Calculated properties

Crystal; Symmetry; System; Theory; Result; measured
Ni2SSe; I-4m2, tetragonal; -; DFT-r2SCAN; "density 5.563 g/cm³; mean distance to the nearest neighbour 2.225 Å; lattice constant a 6.775 Å; lattice constant c 11.88 Å"; -
RbPbCl3; I4/mcm; -; DFT-HSE06; "density 3.818 g/cm³; mean distance to the nearest neighbour 2.985 Å; lattice constant a 7.786 Å; lattice constant c 11.45 Å; shortest distance from Pb to another atom 2.863 Å"; -
Ba4Hf3O10; I4/mmm, tetragonal; -; DFT-r2SCAN; "density 7.929 g/cm³; mean distance to the nearest neighbour 2.247 Å; lattice constant a 4.162 Å; lattice constant c 30.11 Å; mean distance from the Hf site to its 6 nearest neighbours 2.083 Å"; -
Ti4MgSiC2; P-6m2, hexagonal; -; DFT-r2SCAN; "density 3.933 g/cm³; mean distance to the nearest neighbour 2.300 Å; lattice constant a 3.072 Å; lattice constant c 13.84 Å; mean distance from the Mg site to its 12 nearest neighbours 3.109 Å"; -
Hf7W6O30; P3, trigonal; -; DFT-r2SCAN; "density 7.972 g/cm³; mean distance to the nearest neighbour 1.936 Å; lattice constant a 5.418 Å; lattice constant c 23.21 Å"; -
Ba2Ag4InPb3; P-4m2, tetragonal; -; DFT-r2SCAN; "density 8.501 g/cm³; mean distance to the nearest neighbour 3.030 Å; lattice constant a 4.904 Å; lattice constant c 11.72 Å; mean distance from the Pb site to its first shell of neighbours 2.872 Å"; -
CsFe2Sb2; I4/mmm; -; DFT-PBEsol; "density 6.748 g/cm³; mean distance to the nearest neighbour 2.768 Å; lattice constant a 3.595 Å; lattice constant c 18.59 Å; mean distance from the Sb site to its 4 nearest neighbours 2.581 Å"; a = 4.074, c = 14.838 Å (diffraction)
Cu2CdSiSe4; I-42m; -; DFT-r2SCAN; "density 5.402 g/cm³; mean distance to the nearest neighbour 2.378 Å; lattice constant a 5.738 Å; lattice constant c 10.90 Å; mean distance from the Si site to its 4 nearest neighbours 2.305 Å"; -
Mg3Pd4Cd2; P-3m1, trigonal; -; DFT-r2SCAN; "density 7.969 g/cm³; mean distance to the nearest neighbour 2.717 Å; lattice constant a 4.527 Å; lattice constant c 8.492 Å; mean distance from the Cd site to its 14 nearest neighbours 2.967 Å"; -
L12-ordered CoPt3; -; -0.75% [110] uniaxial strain; DFT-r2SCAN; "density 18.59 g/cm³; mean distance to the nearest neighbour 2.718 Å; shortest distance from Co to its first shell of neighbours 2.718 Å; longest distance from Co to its first shell of neighbours 2.734 Å; mean transverse strain 0.156 %"; -
Sc4SSeTe4; Cm, monoclinic; -; r2SCAN+D3(BJ); "density 4.839 g/cm³; mean distance to the nearest neighbour 2.742 Å; lattice constant a 19.80 Å; lattice constant b 4.019 Å; lattice constant c 6.958 Å; β of the conventional cell 96.75 °"; -
In3B3N4P2; P3m1; -; r2SCAN+rVV10; "density 5.347 g/cm³; mean distance to the nearest neighbour 1.798 Å; lattice constant a 3.066 Å; lattice constant c 18.88 Å; mean distance from the In site to its first shell of neighbours 2.084 Å"; -
Zn2Pb4I11Br; Pm, monoclinic; -; rVV10; "density 5.518 g/cm³; mean distance to the nearest neighbour 3.005 Å; lattice constant a 7.972 Å; lattice constant b 4.401 Å; lattice constant c 21.14 Å; β of the conventional cell 98.78 °"; -
NaCNS; Pbcm, orthorhombic; -; DFT-PBEsol; "density 1.925 g/cm³; mean distance to the nearest neighbour 1.627 Å; lattice constant a 7.409 Å; lattice constant b 5.648 Å; lattice constant c 6.684 Å; mean distance from the Na site to its 4 nearest neighbours 2.585 Å"; NaCNS (Pnma): density = 1.73 g/cm³
DyRu2BP; Cmcm, orthorhombic; -; DFT-PBEsol; "density 9.214 g/cm³; mean distance to the nearest neighbour 2.165 Å; lattice constant a 3.816 Å; lattice constant b 10.96 Å; lattice constant c 7.001 Å; mean distance from the Dy site to its 4 nearest neighbours 2.642 Å"; -
Hf4ZrMn5; P4/mmm, tetragonal; AFM, alternating (100) planes; DFT-PBEsol; "density 11.81 g/cm³; mean distance to the nearest neighbour 2.699 Å"; -
MgCdZn2Se4; I-4m2, tetragonal; -; DFT-r2SCAN; "density 5.929 g/cm³; mean distance to the nearest neighbour 2.638 Å; lattice constant a 5.490 Å; lattice constant c 10.84 Å; mean distance from the Se site to its 6 nearest neighbours 2.735 Å"; -
Zn2Cd3S3Te2; R3m; -; DFT-r2SCAN; "density 5.109 g/cm³; mean distance to the nearest neighbour 2.510 Å; lattice constant a 4.210 Å; lattice constant c 52.05 Å; mean distance from the Zn site to its 4 nearest neighbours 2.541 Å"; -
Sc4RhCu3; P4/mmm; -; DFT-r2SCAN; "density 5.827 g/cm³; mean distance to the nearest neighbour 2.793 Å; lattice constant a 3.231 Å; lattice constant c 12.92 Å; mean distance from the Rh site to its 8 nearest neighbours 2.789 Å"; -
Sc2HfNiCu2Al3; Ima2, orthorhombic; -; DFT-r2SCAN; "density 6.131 g/cm³; mean distance to the nearest neighbour 2.577 Å; lattice constant a 7.036 Å; lattice constant b 11.92 Å; lattice constant c 6.910 Å"; -
TaZr2TiN2; Amm2, orthorhombic; -; DFT-r2SCAN; "density 8.398 g/cm³; mean distance to the nearest neighbour 2.154 Å; lattice constant a 3.175 Å; lattice constant b 7.704 Å; lattice constant c 7.101 Å; mean distance from the Ta site to its 3 nearest neighbours 2.170 Å"; -
C2H10N2S5; P21212, orthorhombic; -; r2SCAN+D3(BJ); "density 1.473 g/cm³; mean distance to the nearest neighbour 1.274 Å; lattice constant a 9.590 Å; lattice constant b 12.11 Å; lattice constant c 4.317 Å; mean distance from the S site to its first shell of neighbours 1.580 Å"; -
Hf2Zr2RuRh3; Cm; -; DFT-r2SCAN; "density 11.14 g/cm³; mean distance to the nearest neighbour 2.692 Å; lattice constant a 6.490 Å; lattice constant b 8.879 Å; lattice constant c 9.951 Å; β of the conventional cell 99.32 °"; -
ScAl2BN4; P2/m, monoclinic; -; DFT-HSE06; "density 3.962 g/cm³; mean distance to the nearest neighbour 1.895 Å; lattice constant a 5.184 Å; lattice constant b 2.770 Å; lattice constant c 5.294 Å; β of the conventional cell 113.9 °"; -